Simulation summary

With PBEsol+D3, we obtain for KNO2 (Amm2) a volume of 15.2 Å³ per atom. As measured, KNO2 (Cm) has a volume of 18.41 Å³/atom (diffraction).
Calculations on rhombohedral BaTiO3 (R3m) (-0.8% uniaxial strain along [1-100]) with HSE06 yield a computed smallest direct gap of 4.038 eV. When unstrained BaTiO3 (tetragonal, P4mm) is measured, the smallest direct gap is 3.13 eV (single crystal, 298 K, from k^2 extrapolation, optical absorption edge).